First-principles data

Q: What does GGA-PBE give for AgInTe2 (space group P-4m2)?
A: The single-crystal elastic constant C44 is 18.17 GPa, the Poisson's ratio (Hill) is 0.347, the longitudinal wave speed cL in a polycrystal is 3.127 km/s, the transverse sound velocity vt of the polycrystalline aggregate is 1.512 km/s and the elastic Debye temperature θD is 154.1 K.
As measured, AgInTe2 (I-42d) has a longitudinal speed of sound of 3.125 km/s (polycrystal, 295 K, ultrasonic pulse-echo) and a transverse speed of sound of 1.5 km/s (at room temperature, by ultrasonic pulse-echo, on a polycrystal). As measured, AgInTe2 (chalcopyrite, I-42d) has a Debye temperature of 156 K (calorimetric, 0 K value, low-temperature specific heat).

Task: estimate the MACE-MPA-0 (machine-learned potential) result for Fe3Co2Ni (space group P4/mmm).
Answer: single-crystal elastic constant C44 132.3 GPa, Poisson's ratio (Hill) 0.316, longitudinal wave speed cL in a polycrystal 6.043 km/s, transverse sound velocity vt of the polycrystalline aggregate 3.133 km/s and elastic Debye temperature θD 459.7 K

Q: What does PET-MAD-S 1.6+D3(BJ) (machine-learned potential) give for Cs2TiBrCl5 (space group I4mm)?
A: The single-crystal elastic constant C44 is 11.05 GPa and the frequency of the highest optical mode at Γ in the computed cell is 326.4 cm^-1.

Task: estimate the GGA-PBE result for In2GaP2Sb (space group P3m1) (remark: doubtful).
Answer: single-crystal elastic constant C44 24.74 GPa, Poisson's ratio (Hill) 0.304, empirically predicted hardness HV 3.484 GPa, longitudinal wave speed cL in a polycrystal 4.117 km/s, transverse sound velocity vt of the polycrystalline aggregate 2.185 km/s and elastic Debye temperature θD 240.4 K